Simulation summary

* Ba2Lu2S5 [Ima2]: PBEsol calculated band gap 1.8 eV
* hexagonal FeZn2Al3Ga3 [P-62m]: PBEsol volume 15 Å³/atom
* orthorhombic Ba2AuN [Cmcm]: r2SCAN formation energy -0.7 eV/atom
* monoclinic LiCuAl2Se2S2 [C2]: M11 calculated band gap 8.0 eV
* Mg2MnWO6 [P21/c], spins ferromagnetic: PBEsol formation energy -2.3 eV/atom
* tetragonal PbHg4S5 [I4/mmm]: r2SCAN density 8.746 g/cm³, mean distance to the nearest neighbour 2.714 Å, lattice constant a 4.013 Å, mean distance from the Hg site to its 6 nearest neighbours 2.802 Å
* LaGaO3 [Pm-3m]: HSE06 electron effective mass 0.47 m_e
* rhombohedral PbB2HfO6 [R-3]: MACE-MPA-0 (machine-learned potential) shear modulus (Hill average) 46.19 GPa, Young's modulus (Hill average) 120.8 GPa, elastic constant C11 219.4 GPa, elastic constant C12 73.96 GPa, elastic constant C13 70.09 GPa, elastic constant C33 118.5 GPa
* Rb2TiWN4 [I-4]: HSE06 formation energy -0.8 eV/atom
* rhombohedral ordered AlP0.5As0.5 [R3m], -2.4% biaxial strain in the (10-10) plane, other dimensions held: GW (G0W0@r²SCAN) calculated band gap 2.0 eV
* cubic Tl2SnCl6 (thallium hexachlorostannate) [Fm-3m], +0.75% biaxial strain in the (001) plane: HSE06@PBE calculated smallest direct gap 3.649 eV
* cubic Pd7Ge [Fm-3m], -1.2% biaxial strain in the (001) plane: PET-OMat-S (machine-learned potential) energy relative to the unstrained cell 1.286 meV/atom, mean in-plane stress, positive in tension -1.159 GPa
* rhombohedral Cd2CrAl3O8 [R-3m]: PET-OMat-S (machine-learned potential) elastic constant C44 60.60 GPa, Poisson's ratio (Hill average) 0.319, longitudinal speed of sound in a polycrystal 7.140 km/s, transverse speed of sound in a polycrystal 3.680 km/s, elastic Debye temperature 549.5 K
* KMgSbBr2Cl4 [C2]: r2SCAN (remark: doubtful) hole mass (harmonic mean over directions) 2.834 m_e
* monoclinic Nd2MnIr2 [C2/m], on the lattice of La2MnIr2: PBEsol+DMFT largest lasting moment of a d shell in the paramagnet 3.643 μB, largest instantaneous moment of a d shell 3.788 μB
* hexagonal Sc2BiSb [P-6m2]: PBEsol formation energy -0.9 eV/atom
* hexagonal InSn [P-6m2]: HSE06 calculated band gap 0.0 eV [experimental value: InSn (phase not stated): band gap = 0 eV (a metal, no gap)]
* TiPtNiZn [I-4m2]: r2SCAN lattice constant a 3.856 Å, lattice constant c 7.294 Å, density 11.24 g/cm³, mean distance to the nearest neighbour 2.654 Å
* tetragonal PdNi2Si2 [I4/mmm], at 6 GPa: r2SCAN density of states within about 0.2 eV of the Fermi level 0.568 states/eV per atom
* triclinic NaZnCdInS4 [P1], P1 order with 60% unlike pairs: r2SCAN density 3.803 g/cm³, mean distance to the nearest neighbour 2.412 Å, lattice constant a 7.733 Å, lattice constant b 8.036 Å, lattice constant c 8.151 Å
* rhombohedral Cd4La3GdPd8 [R-3m]: PBEsol formation energy -0.6 eV/atom
* rhombohedral SrLa2ZrO6 [R-3]: SevenNet-l3i5 (machine-learned potential) volume 17 Å³/atom
* CaIrSn2 [Cmcm], +3% shear strain between [010] and [001]: LDA density of states within about 0.2 eV of the Fermi level 0.394 states/eV per atom
* cubic Mn3IrN [Pm-3m]: r2SCAN (remark: not the ground state; doubtful) volume 10 Å³/atom [experimental value: volume = 11.98 Å³/atom (diffraction)]